DFT results

| Formula | Space group | System | Theory | Remark | Result | experiment |
|---|---|---|---|---|---|---|
| Ge$_{2}$Sc$_{2}$Te$_{5}$ | #164 | - | rVV10 | - | harmonic average of the effective mass of holes over crystal directions 0.818 m0 | - |
| In$_{6}$PAs$_{2}$Sb$_{3}$ | #8 | ε$_{biax}$ = -0.5% in the (100) plane | PBE | - | average volume per atom 26.5 A^3/atom | - |
| VMnO$_{4}$ | #31 | shear strain of +2.25% between the [100] and [001] directions | PBE | - | mean distance to the closest neighbouring atom 1.881 angstrom; d$_{min}$(V–first shell) 1.862 angstrom; d$_{max}$ from V to its first coordination shell 2.027 angstrom | - |
| Sc3AlN4 | C2/m | - | r2SCAN | - | lowest q = 0 optical phonon frequency ν$_{opt}$ (minus sign if imaginary) 192.4 cm⁻¹ | - |
| Ba2Pt5Pd5 | Cmmm | -0.75% biaxial strain in the (001) plane | PET-OMat-S (machine-learned potential) | - | E(ε) − E(0) 1.269 meV atom⁻¹; average in-plane stress (σ$_{xx}$ + σ$_{yy}$)/2 (tensile > 0) -1.379 GPa | - |
| Ti$_{2}$CaS$_{4}$ | #12 | - | PBEsol | - | closest interatomic contact involving titanium 2.422 angstrom | - |
| ordered Ge$_{0.25}$Si$_{0.75}$O$_{2}$ | #143 | under uniaxial strain of +1.6% in the [0001] direction | PBEsol | - | cell length a 5.036 angstrom; unit-cell parameter c 8.896 angstrom; D$_{calc}$ 2.421 g/cc; mean distance to the closest neighbouring atom 1.632 angstrom; d$_{min}$(O–first shell) 1.619 angstrom; d$_{max}$ from O to its first coordination shell 1.742 angstrom | - |
| TaScMg$_{2}$ | #25 | ε$_{biax}$ = +2.4% in the (001) plane | r2SCAN | - | density of electronic states g(E) within roughly 0.2 eV on either side of the Fermi level 0.863 states/eV per atom | - |
| NiCo$_{2}$V$_{3}$Si$_{3}$ | #156 | - | MACE-MPA-0 (machine-learned potential) | - | lowest q = 0 optical phonon frequency ν$_{opt}$ (minus sign if imaginary) 84.93 cm⁻¹ | - |
| wurtzite boron nitride | - | - | MACE-MPA-0+D3(BJ) (machine-learned potential) | - | elastic stiffness coefficient c$_{44}$ 267.6 GPa | - |
| MoIrO$_{5}$ | #38 | (001) biaxial strain, ε$_{∥}$ = -2.4%, ε$_{⊥}$ = 0 | PBE | - | density of electronic states g(E) within roughly 0.2 eV on either side of the Fermi level 0.275 states/eV per atom; E(ε) − E(0) 29.64 meV atom⁻¹; average in-plane stress (σ$_{xx}$ + σ$_{yy}$)/2 (tensile > 0) -15.92 GPa | - |
| boron antimonide | - | ultrathin sheet, biaxial in-plane strain ε = +2% | PBE | - | VBM depth below vacuum 4.70 eV | - |
| Fe$_{5}$Mn | #164 | ε$_{biax}$ = -1.5% in the (0001) plane | PBEsol | - | average volume per atom 10.5 A^3/atom | - |
| 1T-SnSe2 | P-3m1 | - | revPBE+D3(BJ) | - | average volume per atom 24.8 A^3/atom | volume 25.74 Å³/atom (diffraction) |
| lanthanum yttrium oxide | #156 | (0001) biaxial strain, ε$_{∥}$ = +3%, ε$_{⊥}$ = 0 | PBE0@PBE | - | calculated band gap E$_{g}$ 6.48 eV | - |
| FeMgCaH$_{6}$ | #216 | ε$_{biax}$ = -0.75% in the (110) plane | SevenNet-0 (machine-learned potential) | - | lowest q = 0 optical phonon frequency ν$_{opt}$ (minus sign if imaginary) -309.4 cm⁻¹ | - |
| GaInSbAs$_{3}$ | #156 | - | r2SCAN+D3(BJ) | doubtful: it includes the strain energy of another functional's geometry | ΔH$_{f}$ -0.04 eV atom⁻¹ | - |
| Ga$_{2}$Hg$_{3}$Pt$_{3}$ | #6 | - | PBEsol | - | density of electronic states g(E) within roughly 0.2 eV on either side of the Fermi level 0.373 states/eV per atom | - |
| GaIn$_{2}$P$_{2}$As | #44 | ε$_{biax}$ = +0.75% in the (001) plane | r2SCAN+D3(BJ) | - | calculated band gap E$_{g}$ 0.57 eV | - |
| W$_{2}$CuLi$_{2}$O$_{8}$ | #2 | under uniaxial strain of +3% in the [100] direction | revPBE | - | magnetization M 0.08 Bohr magnetons per atom | - |
| Pa$_{3}$Sb$_{4}$ | #220 | +1% [110] uniaxial strain, lateral dimensions fixed | r2SCAN | - | density of electronic states g(E) within roughly 0.4 eV on either side of the Fermi level 2.295 states/eV per atom; E(ε) − E(0) 1.362 meV atom⁻¹; applied uniaxial stress (σ > 0 for tension) 1.433 GPa | - |
| ruthenium diselenide | #58 | - | r2SCAN+rVV10 | - | energy relative to the pyrite phase 19.43 meV atom⁻¹ | - |
| Co$_{2}$MnBiO$_{6}$ | #63 | - | r2SCAN | - | magnetization M 0.40 Bohr magnetons per atom | - |
| MgSn2ZnO4 | P4/nmm | at 1 GPa | PBE+D3(BJ) | - | effective mass of electrons 0.43 m0 | - |